DFT results

Task: estimate the revPBE result for Hf3SnO8 in P-4m2.
Answer: calculated E_gap 2.18 eV

Q: What does HSE06@PBE give for cubic ordered PbSe0.75S0.25 in Pm-3m?
A: The calculated E_gap is 0.68 eV.

Q: What does PBE+rVV10L give for hexagonal TaP in P-6m2 (in the unit cell of MoP)?
A: The calculated E_gap is 0.00 eV.
When unstrained TaP (I41md) is measured, the band gap is 0 eV (metallic, no gap).

Task: estimate the B3LYP result for CdZn4Se5 in R3m.
Answer: calculated E_gap 2.21 eV
In experiments on Cd0.2Zn0.8Se (alloy, zincblende, F-43m), the band gap is 2.37 eV (film, 300 K, spectroscopic ellipsometry).

Q: What does PBE0@PBE give for monoclinic ordered Mg0.75Zn0.25Se in C2/m?
A: The calculated E_gap is 2.40 eV.

Task: estimate the GGA-PBEsol result for cubic LaB6 in Pm-3m (+1.5% strain along the [001] axis, no transverse cell relaxation).
Answer: calculated E_gap 0.00 eV

Task: estimate the HSE result for tetragonal ordered Hf0.75Ti0.25O2 in I-42m.
Answer: calculated E_gap 5.11 eV

Q: What does GGA-PBE give for a sheet of GeBiSbTe4 (+1% uniaxial strain in its plane, at right angles to a shortest lattice vector)?
A: The calculated E_gap is 0.78 eV.

Q: What does PBEsol0 give for Y2ScAlO6 in P-6m2 (at 9 GPa)?
A: The calculated E_gap is 5.63 eV.

Task: estimate the GGA-PBE result for CuCo in P-3m1.
Answer: calculated E_gap 0.00 eV

Q: What does GGA-PBE give for trigonal Ga4Al2N3P3 in P3m1?
A: The calculated E_gap is 0.00 eV.

Q: What does HSE give for tetragonal ordered Zr0.5Hf0.5O2 in P-4m2 (in the unit cell of ZrTiO4)?
A: The calculated E_gap is 6.09 eV.

Task: estimate the HSE06@PBE result for 3R-MoSSe in R3m (+1% [11-20] uniaxial strain).
Answer: calculated E_gap 1.09 eV
In the lab, MoSSe (P3m1) shows an optical gap of 1.68 eV (film, 1 layer, photoluminescence).

Task: estimate the r²SCAN result for Pd4SnN4 in P-43m.
Answer: calculated E_gap 0.00 eV

Task: estimate the mBJ result for TaPO5 in C2/c (-3.6% biaxial strain in the (100) plane).
Answer: calculated E_gap 5.12 eV

Q: What does PBE0 give for tetragonal PbCdI4 in P4/mmm (remark: doubtful: the step to a band edge, which was taken from another method's bands, may not hold here)?
A: The calculated E_gap is 1.52 eV.

Task: estimate the DFT-LDA result for tetragonal MgSn7O8 in I4mm (applied [100]–[001] shear of +1.8%) (remark: doubtful: the gap is so narrow that the bands may be crossed or inverted).
Answer: calculated E_gap 0.09 eV

Task: estimate the r²SCAN+D3(BJ) result for trigonal Al4TeSeS2 in P3m1 (P3m1-type order, 0% pairs of dissimilar atoms).
Answer: calculated E_gap 0.67 eV

Task: estimate the GLLB-SC result for MoWSSe3 in P3m1.
Answer: calculated E_gap 1.16 eV

Task: estimate the HSE06@PBE result for trigonal GaAl2Sb3 in P3m1 (P = 2 GPa).
Answer: calculated E_gap 1.30 eV

Q: What does SCAN give for rhombohedral ordered Hf0.25Ti0.75N in R-3m (+2% [0001] uniaxial strain)?
A: The calculated E_gap is 0.00 eV.

Q: What does PBEsol0 give for InAlP2 in P-4m2 (-1.5% biaxial strain in the (001) plane, other dimensions held)?
A: The calculated E_gap is 2.78 eV.
As measured, In0.5Al0.5P (zincblende random alloy, F-43m) has a smallest direct gap of 2.6 eV (film, low-temperature optical absorption).

Task: estimate the GGA-PBE result for VMnFe4 in P-6m2 (on the lattice of NbMnFe4) (remark: doubtful).
Answer: calculated E_gap 0.00 eV

Task: estimate the r²SCAN result for beta-Si3N4 (P = 2.5 GPa).
Answer: calculated E_gap 5.02 eV
In the lab, Si3N4 (amorphous) at ambient pressure shows a band gap of 5.0 eV (298 K).

Task: estimate the HSE result for rhombohedral ordered PbS0.5Se0.5 in R-3m.
Answer: calculated E_gap 0.92 eV
In the lab, PbS0.5Se0.5 (alloy, Fm-3m) shows a band gap of 0.33 eV (300 K).

Task: estimate the HSE06@PBE result for rutile HfO2 (P = 3 GPa).
Answer: calculated E_gap 5.78 eV
Experimentally, HfO2 (amorphous) at ambient pressure has a band gap of 5.7 eV (electron energy loss spectroscopy).

Q: What does HSE give for a freestanding sheet of HfSeTe?
A: The calculated E_gap is 0.18 eV.

Q: What does GGA-PBE give for PbRe2O6 in R-3m (+2.4% uniaxial strain along [0001])?
A: The calculated E_gap is 0.00 eV.

Q: What does GGA-PBE give for rhombohedral ordered Sc0.6In0.4N in R-3m (biaxial ε∥ = +1.5%, (0001) plane)?
A: The calculated E_gap is 1.29 eV.

Q: What does HSE give for trigonal ZnAl2HfO6 in P-3m1?
A: The calculated E_gap is 2.62 eV.

Q: What does GW (G0W0 from PBE) give for rhombohedral As2Te2S in R3m?
A: The calculated E_gap is 0.36 eV.

Q: What does DFT-LDA give for hexagonal RbAlSiO4 in P63 (+3% [11-20] uniaxial strain)?
A: The calculated E_gap is 4.15 eV.